PBEsol run on Ni2AgAl3 (#123) finished: min. optical phonon freq. at Γ (imag. as negative) = 80.17 cm-1, phonon-limited in-plane resistivity ρ_ab at 300 K = 6.688 μΩ·cm, ρ_ph(300 K) along c = 7.975 μΩ·cm, electron-phonon coupling constant λ = 0.297, mean free path of electrons at 300 K = 16.84 nm
LDA run on NiAlP (#216) finished: min. optical phonon freq. at Γ (imag. as negative) = 271.5 cm-1
r²SCAN+D3(BJ) run on InGa3Te3S (#156), +1% (0001) biaxial strain (remark: without LO-TO splitting) finished: ω_max(Γ) = 288 cm-1
r²SCAN run on rhodium aluminide (RhAl) (#123) finished: ρ = 8.164 g/cm^3, average nearest-neighbor distance = 2.579 Å, a = 2.978 Å, lattice constant c = 2.980 Å, mean distance between the rhodium site and the 12 closest atoms = 2.712 Å [observed: RhAl (Pm-3m): density = 8.1 g/cm³ (X-ray)]
PBEsol run on BaMg2P2 (#139) finished: computed minimum direct band gap = 1.088 eV
PBEsol run on Cd2Be2SSe3 (#38) finished: heat of formation = -0.65 eV/atom
r²SCAN run on In3Al3As5Sb (#8) finished: electron effective mass = 0.07 m_0
r²SCAN run on Hf2RuAu (#225) finished: min. optical phonon freq. at Γ (imag. as negative) = 62.20 cm-1
AM05 run on Ru5IrNi3 (#157) finished: heat of formation = 0.12 eV/atom
SCAN+rVV10 run on La3InS6 (#146) finished: average volume per atom = 27.2 Å3/atom [observed: La3InS6 (P21212): volume = 24.05 Å³/atom (diffraction)]
PET-MAD-S 1.6 (machine-learned potential) run on TiMoSi (#46) finished: min. optical phonon freq. at Γ (imag. as negative) = 147.0 cm-1
HSE06 run on elemental silicon (Si) (#12), under 0.5 GPa finished: computed minimum direct band gap = 1.141 eV [observed: Si (Fd-3m) at ambient pressure: smallest direct gap = 3.4 eV (298 K, at Γ)]
HISS run on Ag3SbS2Te2 (#5) finished: average volume per atom = 28.4 Å3/atom
PBEsol run on TiSi3C4 (#156) finished: elastic stiffness constant C13 = 84.36 GPa, elastic stiffness constant C33 = 450.4 GPa, elastic stiffness constant C44 = 37.28 GPa, Poisson's ratio (Hill) = 0.308, v_L (polycrystal) = 9.752 km/s, shear sound speed (polycrystalline) = 5.137 km/s
SG4 run on ScTaN2O (#46) finished: hole effective mass (harmonic mean over directions) = 0.388 m_0
PBEsol run on HgZnSe2 (#122) finished: heat of formation = -0.43 eV/atom
r²SCAN run on Ba2SrMgS4 (#65) finished: ρ = 3.730 g/cm^3, average nearest-neighbor distance = 2.885 Å, a = 8.644 Å, b lattice parameter = 12.12 Å, lattice constant c = 4.376 Å, mean distance between the magnesium site and the 6 closest atoms = 2.941 Å
r²SCAN run on In4AlAs3Sb2 (#160), +1.5% biaxial strain parallel to (0001), zero out-of-plane strain finished: near-Fermi-level density of states (DOS, window half-width ≈ 0.2 eV) = 0.033 states/eV per atom, strain-induced change in total energy = 5.126 meV atom⁻¹, avg. in-plane stress (+ = tension) = 1.764 GPa
r²SCAN run on Ga2Al2BAs5 (#160) finished: average volume per atom = 21.1 Å3/atom
PBEsol run on Sr2Zr3O8 (C2/m) finished: compression modulus = 114 GPa
MGGAC run on Ba3HfZrTiO9 (#156) finished: electron effective mass = 0.72 m_0
r²SCAN run on Cd5ZnS6 (#156) finished: average volume per atom = 24.4 Å3/atom
r²SCAN run on ferroelectric orthorhombic hafnium dioxide, +2% (100) biaxial strain finished: average volume per atom = 11.4 Å3/atom [observed: unstrained HfO2 (P21/c): volume = 11.53 Å³/atom (diffraction)]
optB88-vdW run on Rh2Ni2Mg3In (#69) finished: computed E_gap = 0.00 eV